H_fcc/Ru(0001) at θ_H = 1, Cl atom (bonded to Al; one of 3 alike) of intact adsorbed AlCl3, coverage 0.99 × 10¹⁴ cm⁻²; r2SCAN on r2SCAN+rVV10 geometries; Bader charge of Cl (ground state): -0.78 e; Bader charge of Cl (with the core hole, counting its charge): -0.02 e; adsorbate's gain of Bader electrons with the core hole (which overstates the charge transfer): 0.33
amorphous HfO2 with 6.7 OH/nm², trichloro(cyclopentadienyl)hafnium adsorbed on a full inhibitor layer of bis(dimethylamino)dimethylsilane (bound by SiMe2(NMe2)2 + H* → SiC4H12N* + C2H7N; 1.7 per nm²), less one molecule per cell,, 1.19 nm² of surface per supercell; transition-state theory on rev-vdW-DF2//r2SCAN+rVV10 (remark: not checked against measurements; one patch of a glass that a learned potential made; with estimated vibrations); Arrhenius activation energy of molecular desorption (250 °C): 0.90 eV; log10 of the rate constant of molecular desorption in s⁻¹ (150 °C): 9.0; log10 of the rate constant of molecular desorption in s⁻¹ (250 °C): 11.1; log10 of the rate constant of molecular desorption in s⁻¹ (350 °C): 12.5
Cu(111) with adsorbed CF2C(O)CC(CF)O; rev-vdW-DF2; net Bader charge on the adsorbate: -1.28 e; work function change on adsorption (one adsorbate per 1.41 nm²): 0.55 eV; highest harmonic wavenumber of the adsorbate: 1589 cm-1
gas-phase dissociation SH(NEtMe)⁻ (in loosely held pieces) → S(NEtMe) + H⁻; ωB97M-V//ωB97X-D3(BJ) (remark: not checked against measurements); dissociation energy at 0 K: 2.31 eV
clean Ir(111), surface Ir atom (bonded to 9 Ir, and to I of the adsorbate; 0.1 Å above the adsorbate-free surface's top heavy atom; one of 2 alike) beside intact adsorbed SiH2I2, coverage 0.98 × 10¹⁴ cm⁻²; r2SCAN ΔSCF on r2SCAN+rVV10 geometries (remark: its lab check passed, but had no case like this; at best metastable, as a reacted form is lower); core-level Ir 4f7/2 binding energy (from the Fermi level, calibrated to one measured line): 60.50 eV; core-level Ir 4f7/2 binding-energy shift (relative to the substrate's own line): -0.30 eV; initial-state part of the Ir 4f7/2 shift (relative to the substrate's own line): -0.35 eV; final-state (screening) part of the Ir 4f7/2 shift (relative to the substrate's own line): 0.05 eV
amorphous In-Ga-Zn-O (In:Ga:Zn = 5:1:3), O atom (bonded to 2 In and 2 Zn; 2.83 Å from the defect) at an O vacancy holding two H (charge +2; as one H on metal and a hydroxyl; the missing O was bonded to 3 In and 1 Zn; nearest metals In at 2.0 Å, In at 2.5 Å, In at 2.6 Å, Zn at 2.6 Å and In at 3.6 Å); r²SCAN (remark: such values missed their lab check; a learned potential made the glass); quadrupole coupling C_Q of ¹⁷O: 2.54 MHz; field-gradient asymmetry η: 0.15
neutral Se atom interacting with a neutral Pd atom in vacuum, lowest-lying state found, measured from the free-atom dissociation limit; scalar-relativistic MP2 (remark: not checked against measurements); interaction energy (1 Å apart): 173.8 eV; interaction energy (1.1 Å apart): 106.2 eV; interaction energy (1.2 Å apart): 64.57 eV; interaction energy (1.3 Å apart): 38.97 eV; interaction energy (1.4 Å apart): 22.98 eV; interaction energy (1.5 Å apart): 12.88 eV
model 4 of the polar SiO2/4H-SiC interfaces, regular C-C bond with added H (charge -1; 0.5 Å into the 4H-SiC from the interface at the Si face (0001) of 4H-SiC; nearest its centre are C at 0.5 Å, H at 1.0 Å and C at 1.2 Å) in a stack; PBEsol on HSE06 geometries (remark: atoms' shifts narrowly missed their lab check; one small model of the interface; the named bond stays whole, and another breaks); initial-state C 1s binding-energy shift caused by the defect (one atom 0.5 Å from the defect's centre): -1.97 eV; initial-state C 1s binding-energy shift caused by the defect (one atom 1.2 Å from the defect's centre): -0.73 eV; initial-state C 1s binding-energy shift caused by the defect (one atom 2.0 Å from the defect's centre): -0.73 eV; initial-state Si 2p binding-energy shift caused by the defect (one atom 2.2 Å from the defect's centre): -0.62 eV; initial-state Si 2p binding-energy shift caused by the defect (one atom 2.7 Å from the defect's centre): -0.41 eV; initial-state O 1s binding-energy shift caused by the defect (one atom 2.7 Å from the defect's centre): -0.37 eV
gas-phase reaction ReBr(CO)5 → ReBr(CO)4 + CO; a collision-limit estimate on ωB97M(2)//PBE0-D3(BJ) (remark: not checked against measurements); log10 of an upper bound on the high-pressure rate constant in s⁻¹ (200 °C): 3.5; log10 of an upper bound on the high-pressure rate constant in s⁻¹ (300 °C): 6.1; log10 of an upper bound on the high-pressure rate constant in s⁻¹ (400 °C): 7.9
gas-phase ion-pair formation e⁻ + SiMe(OSiH3) → SiMe⁺ + SiH3O⁻ + e⁻; PBE0-D3(BJ)//ωB97X-D3(BJ) (remark: not checked against measurements); thermochemical threshold energy at 0 K: 9.21 eV
isolated phosphorus adatom on an unsupported 2H-MoS2 monolayer; r2SCAN+rVV10 (remark: the same atoms are lower as another defect; not checked against measurements); formation energy when neutral (from black P): 2.77 eV
amorphous In-Ga-Zn-O (In:Ga:Zn = 2:1:1), H atom (of a hydroxyl; nearest O at 1.005 and 1.66 Å; its O has Ga at 1.89 Å (which has 4 O), Zn at 2.04 Å (5 O)) at interstitial H (charge +1; as a hydroxyl; nearest metals Zn at 2.3 Å, Ga at 2.4 Å, Zn at 2.9 Å, Zn at 3.0 Å and In at 3.0 Å); LAK on r2SCAN geometries (remark: such values missed their lab check, which had only other elements; a learned potential made the glass; the structure isn't a minimum in HSE06); quadrupole coupling C_Q of ²H: 0.182 MHz; field-gradient asymmetry η: 0.07
clean (100)-oriented TiN surface, reaction [C6H6N]* + Ru(C6H6)(chd) → [C6H6N]Ru(C6H6)* + chd (Ru(C6H6)(chd) = (benzene)(1,3-cyclohexadiene)ruthenium) at a full inhibitor layer of aniline (bound by aniline → C6H6N* + ½ H2; 4.5 per nm²), lateral cell area 1.78 nm², under 10 Pa of gas; transition-state theory on optB88-vdW//r2SCAN+rVV10 (remark: not checked against measurements; from a constrained structure, not a true saddle; the final products' energy is unknown; with estimated vibrations); log10 of the net rate per site in s⁻¹, ignoring competing reactions (150 °C): -58.8; log10 of the net rate per site in s⁻¹, ignoring competing reactions (250 °C): -47.8; log10 of the net rate per site in s⁻¹, ignoring competing reactions (350 °C): -40.3
gaseous SnCl4(py), name: tetrachloro(pyridine)tin; ωB97M-V//ωB97X-D3(BJ); Cl 3p share of the orbital emptied by vertical ionization: 95 %; root-mean-square radius of the orbital emptied by vertical ionization: 2.2 Å
neutral Sc atom interacting with a neutral Co atom in vacuum, lowest-lying state found, measured from the free-atom dissociation limit; scalar-relativistic MP2 (remark: not checked against measurements); interaction energy (0.2 Å apart): 10570.4 eV; interaction energy (0.25 Å apart): 6490.1 eV; interaction energy (0.3 Å apart): 4155.0 eV; interaction energy (0.35 Å apart): 2788.3 eV; interaction energy (0.4 Å apart): 1960.0 eV; interaction energy (0.45 Å apart): 1430.1 eV
clean Mo(110), MoOCl4 adsorbed on a full inhibitor layer of butanal (bound by butanal → C4H7O* + ½ H2; 5.9 per nm²), less one molecule per cell,, 1.54 nm² of surface per supercell; rev-vdW-DF2//r2SCAN+rVV10 (remark: not checked against measurements; it binds more strongly between the inhibitors; the adsorbed precursor is ionized, so this holds only at about one per cell); molecular adsorption energy (negative if bound): -1.57 eV
(111)Ge/GeO2 structure, Ge atom (bonded to 1 H at 1.51 Å and 3 O at 1.75 to 1.77 Å; 5.9 Å into the amorphous GeO2 from the interface) in a stack; r2SCAN ΔSCF on HSE06 geometries (remark: atoms' shifts narrowly missed their lab check; one small model of the interface; includes this model's interface dipole); core-level Ge 2p binding-energy shift (relative to the mean line inside the Ge): 2.05 eV
gas-phase dissociation CH2tBu⁺ (rearranged) → Me2C=CH2 + CH3⁺, parent molecule: neopentyl radical; ωB97M-V//ωB97X-D3(BJ) (remark: not checked against measurements); dissociation energy at 0 K: 4.20 eV
4H-SiC, point defect F_{C}, k-type C site, M = 0 μB (q = +3), M = 1 μB (q = +2), metastable structure at q = +3; HSE06 (remark: one charge is never the lowest (negative U); such values missed their lab check); emission width at 0 K (electron capture at charge +3): 0.27 eV; emission width at 0 K (hole capture at charge +2): 0.39 eV
intermetallic NiAl(301) slab (space group Pm-3m, cubic), Al-terminated (100) vicinal, no reconstruction, 2nd-lowest-energy step termination at mid-range μ in PBEsol, lowest CN = 6 (Al), Al step excess of +0.5 atoms per period over bulk and terrace contributions; LDA on rescaled PBEsol geometries (remark: not checked against measurements); work function: 4.3 eV [lab value: NiAl (Pm-3m): work function 4.8 eV (single crystal, (110) face)]
amorphous form of In2O3, O atom (bonded to 3 In at 2.02 to 2.11 Å), undefected host, quenched structure no. 1; r2SCAN with semicore states (remark: such values missed their lab check; a learned potential made the glass); quadrupole coupling C_Q of ¹⁷O: 4.76 MHz
gaseous VCl4⁻, triplet, anion of: vanadium tetrachloride; ωB97X-D3(BJ); zero-point energy: 0.132 eV; lowest harmonic wavenumber: 89 cm-1; highest harmonic wavenumber: 419 cm-1
step in which adsorbed CH3N(CH3)CH2CN(CH3)CH3 and adsorbed O react to give adsorbed CH3N(CH2)CH2CN(CH3)CH3 and adsorbed OH on Ni(111); RPBE//rev-vdW-DF2 (remark: not checked against measurements); reaction energy (each species adsorbed separately): 0.27 eV
O interstitial in amorphous InGaZnO4, at a site where it rests at charge 0 as a peroxide ion, with O bonded to Ga at 1.99 Å, Zn at 2.06 Å, In at 2.30 Å, and O bonded to Zn at 1.99 Å, Zn at 2.20 Å; DD-PBE0 (remark: a learned potential made the glass; not checked against measurements, and a related check on crystals missed; a single hole may be bound too weakly; one site in one model); transition level below conduction band (0/-1): 1.38 eV; transition level below conduction band (-1/-2): 2.06 eV; transition level above valence band (0/-1): 1.95 eV; transition level above valence band (-1/-2): 1.27 eV
Si-doped t-ZrO2 (P42/nmc, 6.25% Si on cation sites), on a (111) polar-phase template at -2% epitaxial strain, in its own energetically favored orientation, one Zr30Si2O64 quasirandom configuration; r2SCAN+rVV10; density: 5.933 g/cm³; effective polar phonon frequency: 163 cm-1
amorphous Ga-Zn oxide (Ga:Zn = 1:2), O atom (bonded to 3 Zn; 3.95 Å from the defect) at interstitial H (charge +1; as a hydroxyl; nearest metals Zn at 2.5 Å, Zn at 2.5 Å, Zn at 2.7 Å, Zn at 2.9 Å and Zn at 3.2 Å); r²SCAN (remark: not checked against measurements; a learned potential made the glass; includes a lasting rearrangement of the glass; without the cell's charged background, about 0.2 eV higher per unit of positive charge; with the core hole its sign may differ); initial-state O 1s binding-energy shift (relative to its element's mean in the defect-free film): -0.52 eV; initial-state O 1s binding-energy shift (relative to the same atom without the defect): 0.12 eV
gaseous AsH(CF3), name: hydrido(trifluoromethyl)arsenic; ωB97M-V without VV10//ωB97X-D3(BJ); dipole moment: 1.99 D
titanium nitride Ti2N (space group P42/mnm, tetragonal), F bound to the N vacancy, F coordination: 6 Ti, incl. E_f(V_N) vs. elemental N, F source: HF, H2 released; r²SCAN (remark: not checked against measurements); solution energy (without zero-point energy): 3.73 eV; solution energy (with zero-point energy): 3.68 eV
the gas-phase dissociative electron attachment e⁻ + Ga(SMe)3 → Ga(SMe)2 + SMe⁻; ωB97M-V//ωB97X-D3(BJ) (remark: not checked against measurements); thermochemical threshold energy at 0 K: 1.54 eV
neutral Al atom interacting with a neutral Zn atom in vacuum, lowest-energy state found, classical scattering from the repulsive branch, Al incident on Zn at rest, as a function of laboratory energy; scalar-relativistic r2SCAN (remark: not checked against measurements); nuclear stopping cross section (at 141 eV): 171 eV Å²; nuclear stopping cross section (at 424 eV): 307 eV Å²; nuclear stopping cross section (at 1413 eV): 504 eV Å²; nuclear stopping cross section (at 4238 eV): 697 eV Å²
gas-phase electron-impact dissociative ionization e + Si(NH2)3 → Si(NH2)2⁺ + NH2 + 2e; CCSD(T)//ωB97X-D3(BJ) (remark: not checked against measurements); thermochemical threshold energy at 0 K: 10.63 eV
m-ZrO2, C_{O}-Ge_{Zr} associate, charge +2, on the O site with 3 Zr at 2.05 to 2.16 Å, atom: O with 1 C at 1.28 Å and 2 Zr at 2.21 to 2.46 Å, 1.3 Å from the defect; PBEsol ΔSCF on r2SCAN geometries (remark: such values missed their lab check); core-level O 1s binding-energy shift (relative to the same site in the perfect crystal): 2.90 eV; core-level O 1s binding-energy shift (relative to the mean over O's sites in the perfect crystal): 2.68 eV